Computed values

When BiHg₂La in P4/mmm is calculated with r2SCAN meta-GGA, the K0 is 48 GPa.
We ran r2SCAN+U on Mn₃SnP₄O₁₆ in Pm and found that its K0 is 45 GPa.
We ran r2SCAN meta-GGA on Re₂SbO₆ in C2/c and found that its K0 is 162 GPa.
We ran r2SCAN meta-GGA on Sc₅Si₃ in P6₃/mcm and found that its K0 is 92 GPa.
We ran r2SCAN+D4 on Bi₂Se in P3̄m1 and found that its K0 is 34 GPa.
When Ti₉ScN₁₀ in P1̄ is calculated with r2SCAN meta-GGA, the K0 is 286 GPa.
When CrB in Cmcm is calculated with r2SCAN meta-GGA, the K0 is 284 GPa. Experiment gives it a bulk modulus of 269 GPa (powder, X-ray diffraction under hydrostatic compression).
We ran r2SCAN+rVV10 on Sc5Bi4Te in I4/m and found that its K0 is 67 GPa.
We ran r2SCAN+rVV10 on Bi₂ZnTi₄ in I4/mcm and found that its K0 is 83 GPa.
When VS₄I in P1̄ is calculated with r2SCAN+rVV10, the K0 is 18 GPa.
When Sn₂NiLu₂ in C2/m is calculated with r2SCAN+rVV10, the K0 is 92 GPa.
We ran r2SCAN meta-GGA on L12 FeNi3 in Pm-3m and found that its K0 is 210 GPa.
We ran r2SCAN+U on Ni₂MnTi₃As₆O₂₄ in R3 and found that its K0 is 109 GPa.
We ran r2SCAN meta-GGA on BiLaSr in I4/mmm and found that its K0 is 35 GPa.
We ran r2SCAN meta-GGA on tetragonal MgF₂ and found that its K0 is 105 GPa. Measurements on it find a bulk modulus of 101.6 GPa (rutile, isothermal, ultrasonic).
When VSrLiF₆ in P3̄1c is calculated with r2SCAN meta-GGA, the K0 is 61 GPa.
When CrYGeO₅ in Pbam is calculated with r2SCAN+U, the K0 is 186 GPa.
We ran r2SCAN meta-GGA on Cu₄YBa₂O₈ in Cmmm and found that its K0 is 119 GPa. In experiments on it, the bulk modulus is 106 GPa (Birch equation fit to low-pressure data, with B'=39, neutron diffraction under pressure).
When LiPrIn2 in Cmcm is calculated with r2SCAN+rVV10, the K0 is 52 GPa.
We ran r2SCAN meta-GGA on Mn₂MgSb₂ in P3̄m1 and found that its K0 is 50 GPa.
We ran r2SCAN+D4 on SiSe in Pnma and found that its K0 is 23 GPa.
When orthorhombic GeS2 in Fdd2 is calculated with r2SCAN+rVV10, the K0 is 23 GPa. Experiment gives GeS2 (amorphous) a bulk modulus of 13.5 GPa.
We ran r2SCAN+rVV10 on BaRbBr₃ in R3c and found that its K0 is 15 GPa.
We ran r2SCAN meta-GGA on Y2(CN2)3 in R-3c and found that its K0 is 80 GPa.